Calculated properties

rucklidgeite (PbBi2Te4) (R-3m) by rev-vdW-DF2 => unit cell dimension a 4.471 Å, lattice constant c 42.17 Å, density 7.750 g/cm^3, nearest-neighbor distance averaged over all atoms 3.154 Å, average spacing between adjacent layers 14.06 Å [experimental value: a = 4.438, c = 41.775 Å (powder X-ray diffraction), density 7.92 g/cm³ (trigonal)]
Si (C2/m, no. 12) by PBE => unit cell dimension a 13.91 Å, lattice parameter b 3.868 Å, lattice constant c 6.361 Å, density 2.196 g/cm^3, nearest-neighbor distance averaged over all atoms 2.349 Å, β (conventional cell) 96.84 deg [experimental value: Si (amorphous): density 2.3 g/cm³ (298 K)]
W2Mo3Si3 (Ibam, no. 72) by r²SCAN => unit cell dimension a 9.634 Å, lattice parameter b 9.650 Å, lattice constant c 4.897 Å
Cd2HgS2Se (P3m1), Cl substituting for S (next to 3 Cd and 1 Hg), 1 in 12 by PBE => unit cell dimension a 4.309 Å, lattice constant c 21.07 Å, mean dopant–neighbour distance over the 4 closest atoms 2.947 Å, per-atom volume change ΔV/V_0 2.177 %